DFT results

Experimentally, AgP2 (P21/c) has a thermal conductivity of 1.2 W/(m K) (polycrystal, 295 K, less the electrons' part, lattice part of the measured thermal conductivity). Boltzmann equation in r2SCAN predicts that AgP2 [P21/c] has a fraction of the phonon thermal conductivity carried by interband tunneling at 300 K (r2SCAN BTE) of 10.08 %, a r2SCAN anisotropy ratio (max/min) of the lattice thermal conductivity κ$_L$ at 300 K of 1.66, a lattice thermal conductivity along the least conductive direction at 300 K (r2SCAN) of 0.95 W/mK, a mean phonon Γ/ω (r2SCAN, 300 K) of 3.2 % and an average lattice thermal conductivity at 300 K from the Boltzmann transport equation with r2SCAN of 1.21 W/mK.
Boltzmann equation in r2SCAN+rVV10 gives In$_2$PbTe [I-42d] a fraction of the phonon thermal conductivity carried by interband tunneling at 300 K (r2SCAN BTE) of 6.59 % and an average frequency-normalised phonon linewidth at 300 K (Boltzmann transport, r2SCAN) of 3.25 %.
In the lab, Ca2GeO4 (cunyite, Pnma) shows a thermal conductivity of 0.03 W/(cm K) (298 K, Cr4+-doped laser crystal). Boltzmann equation in r2SCAN predicts that dicalcium germanate (Ca$_2$GeO$_4$) [Imma] has a fraction of the phonon thermal conductivity carried by interband tunneling at 300 K (r2SCAN BTE) of 8.35 %, an anisotropy factor κ$_{lat}$(max)/κ$_{lat}$(min) at T = 300 K from the BTE with the r2SCAN meta-GGA of 1.36, a smallest eigenvalue of the κ$_L$ tensor at 300 K (r2SCAN-BTE) of 6.70 W/mK, an average frequency-normalised phonon linewidth at 300 K (Boltzmann transport, r2SCAN) of 1.52 % and a κ$_l$,avg at T = 300 K (r²SCAN) of 7.5 W/mK.
Boltzmann equation in r2SCAN+rVV10 predicts that Cd2TeSe [P-4m2] has a fraction of the phonon thermal conductivity carried by interband tunneling at 300 K (r2SCAN BTE) of 1.79 %, a maximum-to-minimum directional phonon thermal conductivity ratio at 300 K from vdW-corrected r²SCAN of 1.04, a lowest directional κ$_L$ at 300 K (r2SCAN+vdW) of 3.48 W/mK, a mean relative phonon linewidth at 300 K (dispersion-corrected r2SCAN) of 3.1 % and an average lattice thermal conductivity at 300 K from the Boltzmann transport equation with r2SCAN of 3.58 W/mK.
Boltzmann equation in r2SCAN predicts that Al$_4$SiO$_8$ [C2/m] has a fraction of the phonon thermal conductivity carried by interband tunneling at 300 K (r2SCAN BTE) of 1.99 %, an anisotropy factor κ$_{lat}$(max)/κ$_{lat}$(min) at T = 300 K from the BTE with the r2SCAN meta-GGA of 2.41, a smallest eigenvalue of the κ$_L$ tensor at 300 K (r2SCAN-BTE) of 17.18 W/mK, an average frequency-normalised phonon linewidth at 300 K (Boltzmann transport, r2SCAN) of 1.02 %, an average lattice thermal conductivity at 300 K from the Boltzmann transport equation with r2SCAN of 27.82 W/mK and a direction-averaged κ$_L$ (r2SCAN, 300 K, 20 nm grains) of 9.82 W/mK.
Boltzmann equation in r2SCAN predicts that TiGe$_2$O$_6$ [C2/c] has a fraction of the phonon thermal conductivity carried by interband tunneling at 300 K (r2SCAN BTE) of 13.75 %, an anisotropy factor κ$_{lat}$(max)/κ$_{lat}$(min) at T = 300 K from the BTE with the r2SCAN meta-GGA of 1.96, a lattice thermal conductivity along the least conductive direction at 300 K (r2SCAN) of 2.48 W/mK, an average frequency-normalised phonon linewidth at 300 K (Boltzmann transport, r2SCAN) of 2.74 % and an average lattice thermal conductivity at 300 K from the Boltzmann transport equation with r2SCAN of 3.36 W/mK.
Boltzmann equation in r2SCAN gives Na2AlRhO4 [C2/m] a fraction of the phonon thermal conductivity carried by interband tunneling at 300 K (r2SCAN BTE) of 1.78 %, a r2SCAN anisotropy ratio (max/min) of the lattice thermal conductivity κ$_L$ at 300 K of 2.96, a lattice thermal conductivity along the least conductive direction at 300 K (r2SCAN) of 8.25 W/mK, a mean phonon Γ/ω (r2SCAN, 300 K) of 1.1 % and an average lattice thermal conductivity at 300 K from the Boltzmann transport equation with r2SCAN of 16.96 W/mK.
Measurements on FeSi2 (Cmce) find a thermal conductivity of 12.2 W/(m K) (polycrystal, 293 K). Boltzmann equation in r2SCAN predicts that FeSi2 [Cmce] has a fraction of the phonon thermal conductivity carried by interband tunneling at 300 K (r2SCAN BTE) of 3.00 %, a r2SCAN anisotropy ratio (max/min) of the lattice thermal conductivity κ$_L$ at 300 K of 1.02, a lattice thermal conductivity along the least conductive direction at 300 K (r2SCAN) of 26.59 W/mK, a mean phonon Γ/ω (r2SCAN, 300 K) of 0.3 % and an average lattice thermal conductivity at 300 K from the Boltzmann transport equation with r2SCAN of 26.91 W/mK.
Boltzmann equation in r2SCAN gives rosiaite-type strontium metaantimonate a fraction of the phonon thermal conductivity carried by interband tunneling at 300 K (r2SCAN BTE) of 1.94 %, an anisotropy factor κ$_{lat}$(max)/κ$_{lat}$(min) at T = 300 K from the BTE with the r2SCAN meta-GGA of 2.66, a smallest eigenvalue of the κ$_L$ tensor at 300 K (r2SCAN-BTE) of 4.90 W/mK, an average frequency-normalised phonon linewidth at 300 K (Boltzmann transport, r2SCAN) of 0.96 % and a κ$_l$,avg at T = 300 K (r²SCAN) of 10.32 W/mK.
Boltzmann equation in r2SCAN predicts that gadolinium orthovanadate (GdVO$_4$) [I4$_1$/amd] has a fraction of the phonon thermal conductivity carried by interband tunneling at 300 K (r2SCAN BTE) of 4.00 % and an average frequency-normalised phonon linewidth at 300 K (Boltzmann transport, r2SCAN) of 2.00 %.
Boltzmann equation in r2SCAN gives SmAsO4 [I41/a] a fraction of the phonon thermal conductivity carried by interband tunneling at 300 K (r2SCAN BTE) of 2.45 %, an anisotropy factor κ$_{lat}$(max)/κ$_{lat}$(min) at T = 300 K from the BTE with the r2SCAN meta-GGA of 1.39, a smallest eigenvalue of the κ$_L$ tensor at 300 K (r2SCAN-BTE) of 7.09 W/mK, an average frequency-normalised phonon linewidth at 300 K (Boltzmann transport, r2SCAN) of 1.13 % and a κ$_l$,avg at T = 300 K (r²SCAN) of 8.96 W/mK.
Boltzmann equation in r2SCAN gives Cu$_3$AlSe$_4$ [I-42m] a fraction of the phonon thermal conductivity carried by interband tunneling at 300 K (r2SCAN BTE) of 1.20 % and an average frequency-normalised phonon linewidth at 300 K (Boltzmann transport, r2SCAN) of 1.17 %.
Boltzmann equation in r2SCAN predicts that La$_3$NS$_3$ [Pnma] has a fraction of the phonon thermal conductivity carried by interband tunneling at 300 K (r2SCAN BTE) of 8.49 %, an anisotropy factor κ$_{lat}$(max)/κ$_{lat}$(min) at T = 300 K from the BTE with the r2SCAN meta-GGA of 2.77, a lattice thermal conductivity along the least conductive direction at 300 K (r2SCAN) of 1.30 W/mK, an average frequency-normalised phonon linewidth at 300 K (Boltzmann transport, r2SCAN) of 1.93 % and an average lattice thermal conductivity at 300 K from the Boltzmann transport equation with r2SCAN of 2.10 W/mK.
Boltzmann equation in r2SCAN+rVV10 predicts that HfS2 [P-3m1] has a fraction of the phonon thermal conductivity carried by interband tunneling at 300 K (r2SCAN BTE) of 1.00 % and an average frequency-normalised phonon linewidth at 300 K (Boltzmann transport, r2SCAN) of 2.80 %.
Boltzmann equation in r2SCAN gives BaSr$_2$O$_3$ [P-3m1] a fraction of the phonon thermal conductivity carried by interband tunneling at 300 K (r2SCAN BTE) of 6.22 %, an anisotropy factor κ$_{lat}$(max)/κ$_{lat}$(min) at T = 300 K from the BTE with the r2SCAN meta-GGA of 1.02, a smallest eigenvalue of the κ$_L$ tensor at 300 K (r2SCAN-BTE) of 4.14 W/mK, an average frequency-normalised phonon linewidth at 300 K (Boltzmann transport, r2SCAN) of 3.79 %, an average lattice thermal conductivity at 300 K from the Boltzmann transport equation with r2SCAN of 4.20 W/mK and a direction-averaged κ$_L$ (r2SCAN, 300 K, 20 nm grains) of 2.23 W/mK.
Boltzmann equation in r2SCAN predicts that MnVO$_4$ [Imma] has a fraction of the phonon thermal conductivity carried by interband tunneling at 300 K (r2SCAN BTE) of 3.69 % and an average frequency-normalised phonon linewidth at 300 K (Boltzmann transport, r2SCAN) of 1.67 %.
Boltzmann equation in r2SCAN gives Zn$_2$Ge$_3$O$_8$ [P4$_3$32] a fraction of the phonon thermal conductivity carried by interband tunneling at 300 K (r2SCAN BTE) of 4.70 %, an anisotropy factor κ$_{lat}$(max)/κ$_{lat}$(min) at T = 300 K from the BTE with the r2SCAN meta-GGA of 1.00, a smallest eigenvalue of the κ$_L$ tensor at 300 K (r2SCAN-BTE) of 10.88 W/mK, an average frequency-normalised phonon linewidth at 300 K (Boltzmann transport, r2SCAN) of 1.44 %, an average lattice thermal conductivity at 300 K from the Boltzmann transport equation with r2SCAN of 10.88 W/mK and a direction-averaged κ$_L$ (r2SCAN, 300 K, 20 nm grains) of 2.31 W/mK.
In experiments on InSe (R3m), the thermal conductivity is 8.5 W/(m K) (in the basal plane, 295 K, beam-offset time-domain thermoreflectance). Boltzmann equation in r2SCAN+rVV10 predicts that beta-indium(II) selenide has a fraction of the phonon thermal conductivity carried by interband tunneling at 300 K (r2SCAN BTE) of 0.43 %, an anisotropy factor κ$_{lat}$(max)/κ$_{lat}$(min) at T = 300 K from the BTE with the r2SCAN meta-GGA of 7.18, a smallest eigenvalue of the κ$_L$ tensor at 300 K (r2SCAN-BTE) of 1.68 W/mK, an average frequency-normalised phonon linewidth at 300 K (Boltzmann transport, r2SCAN) of 0.90 % and an average lattice thermal conductivity at 300 K from the Boltzmann transport equation with r2SCAN of 8.58 W/mK.
Boltzmann equation in r2SCAN+rVV10 gives CuZn2InSe4 [I-42m] a fraction of the phonon thermal conductivity carried by interband tunneling at 300 K (r2SCAN BTE) of 1.83 %, an anisotropy factor κ$_{lat}$(max)/κ$_{lat}$(min) at T = 300 K from the BTE with the r2SCAN meta-GGA of 1.00, a smallest eigenvalue of the κ$_L$ tensor at 300 K (r2SCAN-BTE) of 8.64 W/mK, an average frequency-normalised phonon linewidth at 300 K (Boltzmann transport, r2SCAN) of 1.90 % and an average lattice thermal conductivity at 300 K from the Boltzmann transport equation with r2SCAN of 8.66 W/mK.
Boltzmann equation in r2SCAN+rVV10 gives KPt$_2$Se$_3$ [R-3m] a fraction of the phonon thermal conductivity carried by interband tunneling at 300 K (r2SCAN BTE) of 2.83 %, an anisotropy factor κ$_{lat}$(max)/κ$_{lat}$(min) at T = 300 K from the BTE with the r2SCAN meta-GGA of 4.99, a smallest eigenvalue of the κ$_L$ tensor at 300 K (r2SCAN-BTE) of 1.00 W/mK, an average frequency-normalised phonon linewidth at 300 K (Boltzmann transport, r2SCAN) of 1.13 % and an average lattice thermal conductivity at 300 K from the Boltzmann transport equation with r2SCAN of 3.65 W/mK.
Boltzmann equation in r2SCAN predicts that Al$_6$C$_3$N$_2$ [R-3m] has a fraction of the phonon thermal conductivity carried by interband tunneling at 300 K (r2SCAN BTE) of 0.89 % and an average frequency-normalised phonon linewidth at 300 K (Boltzmann transport, r2SCAN) of 0.74 %.
Boltzmann equation in r2SCAN predicts that MgInON [Pca21] has a fraction of the phonon thermal conductivity carried by interband tunneling at 300 K (r2SCAN BTE) of 0.51 %, an anisotropy factor κ$_{lat}$(max)/κ$_{lat}$(min) at T = 300 K from the BTE with the r2SCAN meta-GGA of 1.60, a smallest eigenvalue of the κ$_L$ tensor at 300 K (r2SCAN-BTE) of 21.45 W/mK, an average frequency-normalised phonon linewidth at 300 K (Boltzmann transport, r2SCAN) of 0.46 % and a κ$_l$,avg at T = 300 K (r²SCAN) of 26.7 W/mK.
Boltzmann equation in r2SCAN predicts that GaAlN$_2$ [Pmc2$_1$] has a fraction of the phonon thermal conductivity carried by interband tunneling at 300 K (r2SCAN BTE) of 0.06 %, an anisotropy factor κ$_{lat}$(max)/κ$_{lat}$(min) at T = 300 K from the BTE with the r2SCAN meta-GGA of 1.26, a smallest eigenvalue of the κ$_L$ tensor at 300 K (r2SCAN-BTE) of 124.42 W/mK, an average frequency-normalised phonon linewidth at 300 K (Boltzmann transport, r2SCAN) of 0.31 % and a κ$_l$,avg at T = 300 K (r²SCAN) of 135.4 W/mK.
Boltzmann equation in r2SCAN gives Ca$_2$Sn$_3$O$_8$ [C2/m] a fraction of the phonon thermal conductivity carried by interband tunneling at 300 K (r2SCAN BTE) of 2.56 %, an anisotropy factor κ$_{lat}$(max)/κ$_{lat}$(min) at T = 300 K from the BTE with the r2SCAN meta-GGA of 1.75, a lattice thermal conductivity along the least conductive direction at 300 K (r2SCAN) of 7.30 W/mK, an average frequency-normalised phonon linewidth at 300 K (Boltzmann transport, r2SCAN) of 1.28 % and an average lattice thermal conductivity at 300 K from the Boltzmann transport equation with r2SCAN of 10.52 W/mK.